Relaxed structures from a DFT study of Mg on Bi's site in SrBi2Ta2O9 (Cmc21)

They can include metastable forms and reference structures, such as a clean host or a free molecule. Learned potentials proposed many of the starting structures, and made any amorphous part.

A periodic cell (Bi15MgO72Sr8Ta16, charge -1), relaxed in r2SCAN with forces of up to 0.16 eV/Å left:
112
Lattice="0 0 -11.1166 0 11.1055 -5.5583 12.5713 -2.7764 0" pbc="T T T"
O 10.461 8.404 -15.516
O 1.663 8.364 -15.385
O 6.275 8.419 -15.089
O 8.614 4.555 -14.088
O 3.927 7.321 -14.102
O 12.554 3.904 -14.049
Ta 10.458 4.177 -13.986
Ta 2.087 6.942 -13.988
Sr 12.569 6.964 -13.964
Bi 7.512 6.765 -13.508
Bi 5.03 9.581 -13.535
Bi 5.006 3.944 -13.42
O 10.419 2.673 -12.739
O 2.101 5.463 -12.719
O 10.439 8.218 -12.74
O 1.673 2.717 -12.595
O 10.866 5.482 -12.588
O 1.685 8.271 -12.602
O 6.31 2.685 -12.275
O 6.259 5.471 -12.296
O 6.275 8.245 -12.323
O 8.592 1.017 -11.265
O 12.542 1.629 -11.279
O 3.939 3.761 -11.322
O 8.615 6.572 -11.295
O 12.565 7.192 -11.293
O 3.936 9.328 -11.298
Sr 12.554 -1.397 -11.171
Ta 10.452 1.378 -11.206
Ta 2.116 4.131 -11.204
Sr -0.001 6.919 -11.185
Ta 10.463 6.927 -11.209
Ta 2.093 9.707 -11.216
Bi 7.516 -1.195 -10.701
Mg 5.606 1.551 -10.729
Bi 7.554 4.343 -10.716
Bi 5.017 7.14 -10.733
O 10.42 2.868 -9.953
O 10.454 8.414 -9.954
O 2.056 0.049 -9.928
O 2.113 5.616 -9.936
O 10.852 0.054 -9.814
O 1.678 2.816 -9.82
O 10.88 5.604 -9.821
O 1.68 8.371 -9.827
O 6.25 0.099 -9.52
O 6.417 2.88 -9.475
O 6.257 5.646 -9.54
O 6.273 8.431 -9.526
O 3.966 1.755 -8.557
O 12.549 -1.623 -8.478
O 8.613 -1.048 -8.55
O 12.556 3.895 -8.511
O 8.636 4.603 -8.517
O 3.93 7.34 -8.519
Ta 10.471 -1.388 -8.429
Ta 2.159 1.402 -8.448
Sr 12.565 1.37 -8.398
Ta 10.469 4.174 -8.428
Ta 2.092 6.948 -8.429
Sr 12.564 6.948 -8.408
Bi 7.514 1.217 -7.966
Bi 5.067 3.924 -8.049
Bi 7.517 6.766 -7.946
Bi 5.01 9.57 -7.904
O 2.129 -0.087 -7.168
O 10.423 2.677 -7.176
O 2.104 5.465 -7.159
O 10.429 8.219 -7.186
O 10.826 -0.068 -7.028
O 1.716 2.711 -7.049
O 10.883 5.478 -7.03
O 1.666 8.261 -7.043
O 6.257 5.441 -6.771
O 6.25 -0.093 -6.742
O 6.283 2.665 -6.743
O 6.278 8.246 -6.743
O 8.616 6.54 -5.755
O 8.602 1.004 -5.692
O 12.553 1.609 -5.737
O 3.939 3.761 -5.705
Ta 2.105 4.138 -5.653
Ta 10.462 6.92 -5.656
O 12.553 7.185 -5.748
O 3.915 9.308 -5.749
Sr 12.565 -1.389 -5.643
Ta 10.446 1.372 -5.645
Sr 12.562 4.131 -5.621
Ta 2.074 9.698 -5.649
Bi 7.514 -1.202 -5.155
Bi 5.005 1.581 -5.162
Bi 7.51 4.335 -5.174
Bi 5.014 7.098 -5.173
O 2.098 0.073 -4.379
O 10.456 2.863 -4.392
O 2.09 5.62 -4.382
O 10.861 0.048 -4.252
O 1.669 2.816 -4.262
O 10.873 5.604 -4.258
O 6.294 2.848 -3.958
O 6.266 5.656 -3.985
O 6.242 0.089 -3.946
O 8.599 -1.027 -2.964
O 3.923 1.774 -2.972
O 12.555 -1.64 -2.928
Ta 10.446 -1.38 -2.869
Ta 2.078 1.394 -2.865
Sr 12.554 1.388 -2.839
Bi 7.488 1.232 -2.378
O 2.107 -0.097 -1.613
O 10.84 -0.071 -1.469
O 6.191 -0.016 -1.123

A periodic cell (Bi15MgO72Sr8Ta16, charge +3), relaxed in r2SCAN with forces of up to 0.26 eV/Å left:
112
Lattice="0 0 -11.1166 0 11.1055 -5.5583 12.5713 -2.7764 0" pbc="T T T"
O 10.381 8.42 -15.559
O 1.679 8.327 -15.404
O 6.354 8.504 -15.046
O 8.63 4.532 -14.144
Ta 10.513 4.178 -13.981
O 0.005 6.675 -14.04
Ta 2.11 6.937 -13.988
O 3.955 7.393 -14.044
Sr 0.032 9.722 -13.983
Bi 5.039 4.002 -13.367
Bi 7.544 6.836 -13.443
Bi 4.952 9.559 -13.395
O 10.427 2.661 -12.774
O 10.38 8.199 -12.77
O 2.174 5.44 -12.723
O 1.698 2.704 -12.623
O 10.865 5.483 -12.596
O 1.698 8.257 -12.614
O 6.277 8.259 -12.273
O 6.301 2.729 -12.17
O 6.27 5.524 -12.238
O 8.643 0.926 -11.405
O 3.97 9.336 -11.365
O 12.569 1.629 -11.312
O 3.944 3.626 -11.251
O 0.031 9.979 -11.316
Sr 12.557 -1.419 -11.191
Ta 10.487 1.362 -11.229
Ta 2.101 4.121 -11.213
O 8.621 6.546 -11.233
Sr 0.015 6.922 -11.201
Ta 10.477 6.931 -11.206
Ta 2.085 9.724 -11.248
O 6.035 0.11 -10.862
Bi 7.681 -1.405 -10.76
Bi 5.038 7.076 -10.776
Bi 7.645 4.402 -10.663
Mg 5.09 1.996 -10.572
O 10.405 2.859 -9.99
O 10.481 8.422 -9.978
O 1.962 0.013 -9.942
O 2.146 5.584 -9.937
O 10.853 0.05 -9.84
O 1.628 2.793 -9.848
O 10.921 5.599 -9.847
O 1.756 8.367 -9.842
O 6.226 5.586 -9.494
O 6.27 8.352 -9.499
O 6.553 2.729 -9.404
O 3.975 1.679 -8.887
O 8.568 -0.968 -8.649
O 8.662 4.654 -8.571
O 12.489 -1.632 -8.472
Ta 2.206 1.398 -8.517
Ta 10.485 4.167 -8.453
O 0 6.661 -8.539
Ta 10.514 -1.414 -8.448
Sr 0.006 4.131 -8.421
Ta 2.06 6.949 -8.446
Sr 12.558 6.935 -8.426
O 3.962 7.22 -8.428
O 6.378 2.945 -7.944
Bi 4.785 4.462 -7.938
Bi 7.544 6.765 -7.929
Bi 4.898 9.397 -7.918
Bi 7.875 1.062 -7.798
O 2.185 -0.092 -7.213
O 10.419 2.649 -7.222
O 2.104 5.45 -7.177
O 10.431 8.21 -7.211
O 10.748 -0.076 -7.055
O 1.791 2.694 -7.094
O 1.653 8.259 -7.07
O 10.872 5.454 -7.044
O 6.319 -0.025 -6.83
O 6.172 5.545 -6.717
O 6.323 8.296 -6.701
O 4.012 3.821 -5.851
O 12.567 1.572 -5.78
O 12.529 7.157 -5.761
O 3.894 9.251 -5.78
O 8.602 1.075 -5.743
Sr 0.016 1.398 -5.675
Ta 2.137 4.127 -5.669
O 8.601 6.525 -5.749
Ta 10.489 6.901 -5.673
Ta 2.064 9.675 -5.656
Ta 10.527 1.392 -5.638
Sr 0.012 6.908 -5.634
Bi 5.027 7.184 -5.091
Bi 7.49 -1.225 -5.023
Bi 7.596 4.448 -5.03
Bi 4.937 1.509 -4.906
O 2.177 0.072 -4.413
O 10.507 2.875 -4.422
O 2.13 5.593 -4.384
O 10.858 0.051 -4.274
O 1.734 2.805 -4.308
O 10.879 5.607 -4.267
O 6.288 2.886 -3.969
O 6.301 5.716 -3.895
O 6.189 0.046 -3.844
O 8.604 -1.024 -2.965
O 0.028 1.127 -2.991
O 3.942 1.756 -3.002
Ta 10.452 -1.382 -2.882
Ta 2.039 1.366 -2.863
Sr 0.02 4.155 -2.853
Bi 7.545 1.36 -2.253
O 2.107 -0.115 -1.625
O 10.908 -0.091 -1.506
O 6.103 -0.007 -1.227

A periodic cell (Bi35MgO162Sr18Ta36, charge -1), relaxed in r2SCAN:
252
Lattice="12.5713 8.3291 0 12.5713 -8.3291 0 0 0 -16.6749" pbc="T T T"
Bi 17.599 -1.187 -16.297
Bi 7.464 -1.121 -16.303
Bi 20.124 1.594 -16.296
Bi 7.569 4.355 -16.252
Bi 17.579 4.361 -16.312
Mg 5.231 1.845 -16.049
O 10.464 -2.696 -15.514
O 14.714 -2.725 -15.505
O 2.034 0.052 -15.512
O 23.047 0.085 -15.522
O 10.436 2.866 -15.514
O 14.677 2.851 -15.516
O 10.886 -5.493 -15.399
O 14.186 -5.508 -15.396
O 14.268 0.048 -15.4
O 10.861 0.058 -15.388
O 10.896 5.614 -15.401
O 14.24 5.595 -15.407
O 6.255 -2.64 -15.117
O 18.843 -2.643 -15.089
O 18.862 0.128 -15.109
O 6.209 0.201 -15.135
O 18.851 2.907 -15.116
O 6.42 2.985 -14.948
O 3.96 1.77 -14.332
O 12.582 -1.631 -14.08
O 8.61 -1.014 -14.086
O 16.515 -0.985 -14.099
Ta 2.155 1.415 -14.051
O 21.2 1.793 -14.133
O 12.564 3.907 -14.078
O 8.66 4.638 -14.102
O 16.507 4.559 -14.124
O 12.556 -7.173 -14.03
Ta 10.481 -6.923 -14.008
Sr 12.572 -4.153 -13.97
Ta 10.443 -1.37 -14.009
Ta 14.668 -1.378 -14.007
Sr 12.57 1.391 -13.98
Ta 10.492 4.19 -14.001
Ta 14.669 4.185 -14.012
Sr 12.585 6.977 -13.994
Bi 5.025 -1.496 -13.565
Bi 7.47 1.276 -13.588
Bi 7.528 -4.307 -13.534
Bi 17.655 -4.274 -13.546
Bi 20.14 -1.529 -13.517
Bi 17.596 1.224 -13.519
O 10.458 -2.847 -12.734
O 14.699 -2.845 -12.722
O 2.176 -0.06 -12.747
O 22.995 -0.083 -12.746
O 10.435 2.705 -12.733
O 14.69 2.708 -12.736
O 10.851 -5.6 -12.613
O 14.356 -5.602 -12.628
O 14.267 -0.051 -12.618
O 10.867 -0.049 -12.613
O 10.909 5.505 -12.611
O 14.265 5.513 -12.626
O 6.283 -2.835 -12.355
O 18.871 -2.854 -12.339
O 6.242 -0.058 -12.336
O 18.872 -0.072 -12.323
O 6.266 2.69 -12.291
O 18.841 2.708 -12.338
O 8.616 -4.529 -11.325
O 12.572 -3.94 -11.319
O 3.948 -1.775 -11.309
O 21.206 -1.782 -11.34
O 16.514 1.002 -11.332
O 12.579 1.64 -11.307
O 12.579 7.219 -11.319
Sr 12.591 -6.924 -11.232
O 16.54 -4.51 -11.223
Ta 10.467 -4.171 -11.23
Ta 14.698 -4.174 -11.224
Ta 2.108 -1.383 -11.24
Sr 12.57 -1.404 -11.211
O 8.618 1.007 -11.248
Ta 10.452 1.375 -11.229
Ta 14.662 1.379 -11.231
Sr 12.581 4.155 -11.204
Ta 10.481 6.936 -11.235
Bi 7.531 -1.168 -10.775
Bi 17.597 4.381 -10.768
Bi 17.597 -1.195 -10.738
Bi 5.017 1.594 -10.731
Bi 20.106 1.591 -10.745
Bi 7.543 4.345 -10.727
O 10.471 -2.692 -9.958
O 14.658 -2.691 -9.952
O 2.122 0.09 -9.959
O 23.029 0.083 -9.963
O 10.468 2.863 -9.96
O 14.687 2.861 -9.959
O 10.872 -5.493 -9.84
O 14.262 -5.498 -9.838
O 10.894 0.058 -9.836
O 14.264 0.061 -9.836
O 10.886 5.616 -9.84
O 14.261 5.617 -9.845
O 6.3 -2.665 -9.562
O 18.843 -2.673 -9.552
O 6.259 0.105 -9.551
O 18.834 2.889 -9.556
O 18.868 0.108 -9.549
O 6.305 2.871 -9.517
O 8.625 -0.987 -8.566
O 16.514 -0.999 -8.564
O 21.193 1.78 -8.562
O 8.628 4.556 -8.565
O 16.514 4.562 -8.555
O 12.566 -7.182 -8.523
Ta 10.47 -6.923 -8.457
O 12.572 -1.626 -8.511
Ta 10.466 -1.366 -8.455
Ta 14.663 -1.373 -8.451
O 3.941 1.785 -8.517
O 12.569 3.924 -8.524
Ta 10.476 4.181 -8.456
Ta 14.672 4.184 -8.456
Ta 14.665 -6.922 -8.449
Sr 12.569 -4.147 -8.435
Sr 12.568 1.403 -8.43
Sr 12.572 6.958 -8.431
Bi 7.53 -4.325 -7.976
Bi 17.591 -4.337 -7.953
Bi 5.031 -1.554 -7.98
Bi 20.107 -1.56 -7.951
Bi 7.53 1.221 -7.967
Bi 17.599 1.223 -7.963
O 10.449 -2.849 -7.183
O 14.691 -2.846 -7.172
O 2.1 -0.076 -7.179
O 23.02 -0.073 -7.182
O 10.454 2.704 -7.177
O 14.679 2.705 -7.18
O 10.872 -5.602 -7.063
O 14.254 -5.6 -7.059
O 10.871 -0.053 -7.057
O 14.265 -0.049 -7.058
O 10.874 5.504 -7.063
O 14.259 5.503 -7.062
O 6.291 -2.865 -6.783
O 18.832 -2.863 -6.766
O 6.261 -0.085 -6.778
O 18.864 -0.087 -6.77
O 18.842 2.69 -6.779
O 6.297 2.696 -6.745
O 8.621 -4.54 -5.772
O 16.509 -4.547 -5.773
O 12.568 -3.912 -5.752
O 3.94 -1.771 -5.773
O 21.188 -1.773 -5.783
O 8.62 1 -5.771
O 16.515 1.026 -5.773
Sr 12.561 -6.953 -5.654
Ta 10.468 -4.172 -5.676
Ta 14.662 -4.176 -5.669
Ta 10.466 1.375 -5.671
Ta 14.665 1.374 -5.671
O 12.562 1.631 -5.744
Sr 12.563 4.153 -5.652
Ta 10.461 6.929 -5.676
Ta 14.664 6.926 -5.675
O 12.561 7.183 -5.74
Sr 12.57 -1.396 -5.644
Bi 7.532 -1.195 -5.172
Bi 17.597 -1.213 -5.174
Bi 5.013 1.567 -5.175
Bi 20.11 1.574 -5.186
Bi 7.506 4.33 -5.153
Bi 17.595 4.349 -5.189
O 10.474 -2.696 -4.401
O 14.678 -2.701 -4.39
O 2.105 0.077 -4.405
O 23.019 0.079 -4.404
O 10.441 2.853 -4.401
O 14.659 2.853 -4.403
O 10.875 -5.497 -4.285
O 14.255 -5.5 -4.284
O 10.88 0.054 -4.275
O 14.269 0.052 -4.277
O 10.853 5.604 -4.282
O 14.258 5.604 -4.282
O 6.286 -2.676 -3.993
O 18.825 -2.666 -3.988
O 6.247 0.096 -3.993
O 18.868 0.107 -3.992
O 18.84 2.882 -3.999
O 6.272 2.862 -3.944
O 12.564 -7.194 -2.972
O 8.618 -1.032 -3.017
O 16.514 -0.98 -3.001
O 3.928 1.76 -3.008
O 21.188 1.78 -3.007
O 12.55 3.919 -2.967
O 8.602 4.531 -2.981
O 16.507 4.514 -3.01
Ta 10.459 -6.925 -2.895
Ta 14.649 -6.935 -2.894
Sr 12.565 -4.153 -2.868
O 12.586 -1.638 -2.937
Ta 10.456 -1.373 -2.891
Ta 14.674 -1.384 -2.879
Sr 12.568 1.394 -2.866
Ta 10.457 4.173 -2.893
Ta 14.662 4.173 -2.898
Sr 12.554 6.944 -2.877
Bi 7.527 -4.317 -2.405
Bi 20.079 -1.594 -2.386
Bi 5.013 -1.538 -2.409
Bi 17.603 1.223 -2.417
Bi 17.553 -4.444 -2.268
Bi 7.461 1.257 -2.337
O 10.453 -2.855 -1.623
O 14.762 -2.873 -1.604
O 2.104 -0.083 -1.625
O 23.012 -0.075 -1.625
O 10.448 2.695 -1.619
O 14.662 2.692 -1.623
O 10.873 -5.608 -1.505
O 14.248 -5.606 -1.511
O 10.854 -0.055 -1.493
O 14.265 -0.061 -1.491
O 10.846 5.495 -1.503
O 14.254 5.491 -1.51
O 6.268 -2.883 -1.224
O 18.821 -2.89 -1.17
O 6.23 -0.126 -1.236
O 18.849 -0.101 -1.217
O 18.847 2.679 -1.222
O 6.232 2.612 -1.087
O 8.63 -4.555 -0.217
O 12.575 -3.908 -0.203
O 3.922 -1.8 -0.214
O 21.186 -1.757 -0.183
O 8.607 1.026 -0.187
O 16.515 1.015 -0.212
O 12.556 1.628 -0.175
O 12.554 7.175 -0.224
Sr 12.556 -6.961 -0.091
O 16.495 -4.752 -0.118
Ta 10.478 -4.171 -0.112
Ta 14.682 -4.208 -0.101
Sr 12.563 -1.397 -0.082
Ta 10.463 1.381 -0.107
Ta 14.668 1.375 -0.111
Sr 12.559 4.154 -0.098
Ta 10.466 6.93 -0.114
Ta 14.654 6.924 -0.122

A periodic cell (Bi35MgO162Sr18Ta36, charge +1), relaxed in r2SCAN:
252
Lattice="12.5713 8.3291 0 12.5713 -8.3291 0 0 0 -16.6749" pbc="T T T"
O 6.036 0.13 -16.415
Bi 7.684 -1.394 -16.322
Bi 17.618 -1.187 -16.308
Bi 20.12 1.598 -16.277
Bi 17.609 4.366 -16.28
Mg 5.125 2.034 -16.156
Bi 7.56 4.339 -16.242
O 10.447 -2.68 -15.542
O 14.695 -2.721 -15.492
O 2.018 0.034 -15.513
O 23.049 0.085 -15.514
O 14.709 2.847 -15.503
O 10.427 2.867 -15.519
O 10.872 -5.492 -15.395
O 14.219 -5.514 -15.393
O 14.262 0.04 -15.391
O 10.887 0.063 -15.393
O 10.891 5.614 -15.395
O 14.24 5.585 -15.406
O 18.831 -2.668 -15.06
O 6.33 -2.618 -15.113
O 18.881 0.114 -15.1
O 18.853 2.891 -15.07
O 6.415 2.943 -14.958
O 4.002 1.687 -14.403
O 8.59 -1.003 -14.279
O 12.533 -1.64 -14.064
O 16.517 -0.994 -14.072
Ta 2.195 1.403 -14.063
O 21.202 1.789 -14.097
O 12.576 3.904 -14.077
O 8.648 4.613 -14.067
O 16.518 4.59 -14.09
O 12.564 -7.157 -14.024
Ta 10.495 -6.927 -14.002
Sr 12.59 -4.174 -13.971
Ta 10.469 -1.375 -14.016
Ta 14.685 -1.374 -14.002
Sr 12.566 1.393 -13.992
Ta 10.485 4.197 -14.005
Ta 14.656 4.181 -14.008
Sr 12.59 6.985 -14
Bi 17.715 -4.261 -13.551
Bi 7.573 -4.361 -13.473
Bi 20.144 -1.525 -13.501
Bi 17.617 1.223 -13.516
Bi 4.949 -1.621 -13.42
Bi 7.623 1.359 -13.319
O 2.19 -0.066 -12.754
O 10.43 2.703 -12.75
O 10.394 -2.849 -12.747
O 14.691 -2.839 -12.716
O 23.019 -0.086 -12.738
O 14.682 2.704 -12.727
O 10.85 -5.597 -12.611
O 14.409 -5.607 -12.636
O 10.798 -0.057 -12.62
O 14.248 -0.048 -12.615
O 10.912 5.508 -12.607
O 14.261 5.51 -12.627
O 6.28 -0.074 -12.45
O 6.277 -2.888 -12.298
O 18.879 -2.843 -12.315
O 18.879 -0.079 -12.312
O 18.849 2.678 -12.295
O 6.338 2.74 -12.231
O 3.955 -1.79 -11.384
O 8.6 1.104 -11.353
O 8.618 -4.551 -11.305
O 12.566 -3.946 -11.341
O 21.204 -1.754 -11.32
O 16.52 1.009 -11.315
O 12.534 1.637 -11.326
O 12.608 7.215 -11.314
Sr 12.597 -6.915 -11.243
O 16.553 -4.507 -11.179
Ta 10.475 -4.175 -11.227
Ta 14.711 -4.178 -11.225
Ta 2.083 -1.377 -11.237
Sr 12.563 -1.413 -11.21
Ta 10.513 1.403 -11.215
Ta 14.685 1.371 -11.231
Sr 12.592 4.168 -11.2
Ta 10.477 6.934 -11.229
Bi 7.507 -1.226 -10.698
Bi 17.607 -1.219 -10.729
Bi 20.123 1.55 -10.719
Bi 4.987 1.628 -10.658
Bi 17.604 4.3 -10.706
Bi 7.552 4.35 -10.685
O 10.483 -2.689 -9.966
O 14.64 -2.692 -9.951
O 2.147 0.088 -9.965
O 23.054 0.083 -9.959
O 10.458 2.874 -9.957
O 14.664 2.851 -9.959
O 10.875 -5.495 -9.833
O 14.251 -5.498 -9.844
O 10.845 0.069 -9.84
O 14.242 0.063 -9.842
O 10.892 5.617 -9.835
O 14.295 5.617 -9.843
O 6.297 -2.689 -9.534
O 18.84 -2.671 -9.521
O 6.246 0.097 -9.547
O 18.869 0.093 -9.533
O 6.31 2.879 -9.475
O 18.854 2.86 -9.522
O 8.606 -1.03 -8.585
O 16.506 -0.993 -8.567
O 3.943 1.793 -8.56
O 12.587 -7.186 -8.521
O 12.556 -1.612 -8.508
Ta 14.66 -1.374 -8.45
O 21.199 1.761 -8.534
O 12.573 3.929 -8.522
O 16.524 4.529 -8.53
O 8.634 4.567 -8.528
Ta 10.478 -6.923 -8.45
Ta 14.652 -6.92 -8.444
Sr 12.574 -4.143 -8.431
Ta 10.462 -1.378 -8.443
Sr 12.571 1.399 -8.405
Ta 10.482 4.19 -8.437
Ta 14.67 4.178 -8.444
Sr 12.578 6.956 -8.421
Bi 7.557 -4.337 -7.938
Bi 17.595 -4.321 -7.916
Bi 5.022 -1.56 -7.923
Bi 20.113 -1.543 -7.935
Bi 7.513 1.221 -7.907
Bi 17.596 1.212 -7.949
O 10.437 -2.858 -7.186
O 14.688 -2.845 -7.171
O 2.12 -0.077 -7.181
O 23.04 -0.077 -7.177
O 10.464 2.702 -7.176
O 14.676 2.701 -7.173
O 10.885 -5.604 -7.06
O 14.272 -5.599 -7.058
O 10.848 -0.052 -7.057
O 14.269 -0.048 -7.055
O 10.887 5.506 -7.051
O 14.266 5.504 -7.06
O 6.289 -2.894 -6.762
O 18.84 -2.852 -6.742
O 6.254 -0.097 -6.73
O 18.867 -0.083 -6.75
O 6.296 2.698 -6.713
O 18.839 2.689 -6.749
O 8.627 -4.559 -5.766
O 3.946 -1.784 -5.764
O 21.193 -1.768 -5.769
O 16.523 1.016 -5.766
O 16.515 -4.556 -5.739
Ta 10.475 -4.173 -5.665
Ta 14.667 -4.174 -5.658
O 12.569 -3.908 -5.747
O 8.612 1.014 -5.747
Ta 10.465 1.379 -5.661
Ta 14.675 1.371 -5.662
O 12.566 1.627 -5.729
Ta 10.469 6.933 -5.668
Ta 14.668 6.93 -5.665
O 12.573 7.189 -5.727
Sr 12.568 -6.947 -5.643
Sr 12.573 -1.39 -5.638
Sr 12.572 4.152 -5.644
Bi 20.113 1.548 -5.179
Bi 7.525 4.345 -5.155
Bi 17.611 4.309 -5.228
Bi 7.529 -1.177 -5.072
Bi 17.596 -1.215 -5.149
Bi 5.014 1.569 -5.108
O 10.464 -2.691 -4.401
O 14.697 -2.699 -4.386
O 2.125 0.085 -4.4
O 23.018 0.083 -4.397
O 10.441 2.859 -4.4
O 14.694 2.858 -4.396
O 10.876 -5.496 -4.277
O 14.242 -5.499 -4.281
O 10.875 0.053 -4.274
O 14.281 0.053 -4.271
O 10.859 5.604 -4.275
O 14.269 5.606 -4.279
O 6.265 -2.712 -3.983
O 18.831 -2.679 -3.96
O 18.875 0.094 -3.968
O 18.836 2.86 -3.989
O 6.262 0.111 -3.877
O 6.293 2.882 -3.924
O 12.562 -7.189 -2.959
O 12.597 -1.641 -2.953
O 8.627 -1.018 -2.961
O 16.525 -0.986 -2.981
O 3.923 1.816 -3
O 21.189 1.793 -2.991
O 12.566 3.908 -2.973
O 8.601 4.521 -2.96
Ta 10.464 -6.927 -2.891
Ta 14.657 -6.926 -2.884
Sr 12.567 -4.153 -2.864
Ta 10.472 -1.37 -2.882
Ta 14.677 -1.382 -2.874
Sr 12.575 1.387 -2.863
Ta 10.454 4.176 -2.888
Ta 14.635 4.168 -2.885
O 16.499 4.583 -2.931
Sr 12.552 6.951 -2.877
Bi 7.533 -4.348 -2.425
Bi 4.9 -1.694 -2.421
Bi 20.098 -1.565 -2.371
Bi 17.601 1.225 -2.399
Bi 17.581 -4.349 -2.327
Bi 7.523 1.362 -2.321
O 10.472 -2.857 -1.626
O 14.751 -2.868 -1.596
O 2.119 -0.087 -1.626
O 23.005 -0.076 -1.621
O 10.463 2.693 -1.623
O 14.684 2.69 -1.617
O 10.864 -5.607 -1.494
O 14.246 -5.604 -1.5
O 10.905 -0.059 -1.496
O 14.271 -0.06 -1.487
O 10.847 5.496 -1.5
O 14.205 5.49 -1.515
O 6.292 -2.847 -1.213
O 18.821 -2.839 -1.152
O 18.873 -0.074 -1.198
O 6.128 -0.004 -1.212
O 18.841 2.702 -1.202
O 6.276 2.723 -1.114
O 3.886 -1.882 -0.27
O 8.643 0.962 -0.265
O 8.613 -4.488 -0.198
O 12.581 -3.918 -0.183
O 21.182 -1.745 -0.173
O 16.521 0.999 -0.202
O 12.575 1.641 -0.17
O 12.552 7.175 -0.222
Sr 12.562 -6.959 -0.081
O 16.501 -4.713 -0.135
Ta 10.48 -4.18 -0.114
Ta 14.675 -4.201 -0.101
Sr 12.575 -1.405 -0.083
Ta 23.032 -1.395 -0.112
Ta 10.475 1.374 -0.108
Ta 14.673 1.373 -0.103
Sr 12.549 4.152 -0.092
Ta 14.632 6.914 -0.124
